Ir$_{4}$BaS$_{8}$ [C2/m, No. 12] was studied in DFT (r2SCAN), where its volume per atom equals 18.5 Å³ per atom.
Within r²SCAN+U, BaMn2(P2O7)2 [P-1] is found to have a volume per atom of 13.4 Å³ per atom.
IrGeP [Pmn2$_{1}$, No. 31] was studied in DFT (r2SCAN), where its volume per atom equals 15.9 Å³ per atom.
Within r²SCAN+U, C-type VP$_{3}$O$_{9}$ is found to have a volume per atom of 12.3 Å³ per atom. As measured, it has a volume of 12.14 Å³/atom (diffraction).
Pd2In2O7 [Fd-3m] was studied in DFT (r2SCAN), where its volume per atom equals 11.2 Å³ per atom.
Within r²SCAN+U, VTl$_{3}$F$_{6}$ [R-3m, No. 166] is found to have a volume per atom of 19.3 Å³ per atom.
Within r²SCAN+rVV10, Sn$_{2}$SrAs$_{2}$ [R-3m, No. 166] is found to have a volume per atom of 27.5 Å³ per atom. Experiment gives it a volume of 27.27 Å³/atom (diffraction).
rock salt HoAs was studied in DFT (r2SCAN), where its volume per atom equals 24.1 Å³ per atom. Experimentally, it has a volume of 24.00 Å³/atom (diffraction).
AgCrF6 [P-1] was studied in r²SCAN+U, where its volume per atom equals 12.9 Å³ per atom.
BiKO$_{2}$ [C2/c, No. 15] was studied in DFT (r2SCAN), where its volume per atom equals 19.1 Å³ per atom. Experiment gives it a volume of 18.92 Å³/atom (diffraction).
As2S3 [Pnma] was studied in r²SCAN+rVV10, where its volume per atom equals 22.0 Å³ per atom. Experiment gives As2S3 (P21/c) a volume of 23.38 Å³/atom (diffraction).
Tb3CuSiS7 [P63] was studied in DFT (r2SCAN), where its volume per atom equals 20.2 Å³ per atom.
Within r²SCAN+rVV10, Ag2CdSnSe2S2 [C2] is found to have a volume per atom of 25.7 Å³ per atom.
clinopyroxene MnCaSi$_{2}$O$_{6}$ was studied in r²SCAN+U, where its volume per atom equals 11.6 Å³ per atom. When it is measured, the volume is 11.65 Å³/atom (diffraction).
Within DFT (r2SCAN), AlFeCa$_{2}$AsO$_{3}$ [P4/nmm, No. 129] is found to have a volume per atom of 13.4 Å³ per atom.
K$_{2}$Se$_{2}$O$_{7}$ [C2/c, No. 15] was studied in DFT (r2SCAN), where its volume per atom equals 16.4 Å³ per atom.
GaSe$_{2}$ [P1, No. 1] was studied in r²SCAN+rVV10, where its volume per atom equals 24.8 Å³ per atom.
Within DFT (r2SCAN), Ba$_{7}$PtB$_{6}$O$_{18}$ [R-3, No. 148] is found to have a volume per atom of 14.7 Å³ per atom.
Within DFT (r2SCAN), SrB$_{2}$S$_{4}$ [R-3, No. 148] is found to have a volume per atom of 22.6 Å³ per atom. Measurements on SrB2S4 (R-3) find a volume of 21.93 Å³/atom (diffraction).
ThS [Fm-3m] was studied in DFT (r2SCAN), where its volume per atom equals 23.4 Å³ per atom. Experimentally, it has a volume of 22.80 Å³/atom (diffraction).
Ti$_{2}$ZrBa$_{3}$O$_{9}$ [P-3m1, No. 164] was studied in DFT (r2SCAN), where its volume per atom equals 13.4 Å³ per atom.
Within DFT (r2SCAN), Ba$_{5}$B$_{3}$O$_{9}$Br [C222$_{1}$, No. 20] is found to have a volume per atom of 17.5 Å³ per atom.
Within DFT (r2SCAN), In$_{2}$SiO$_{5}$ [Pnnm, No. 58] is found to have a volume per atom of 14.3 Å³ per atom.
SrP$_{3}$ [C2/m, No. 12] was studied in DFT (r2SCAN), where its volume per atom equals 22.4 Å³ per atom.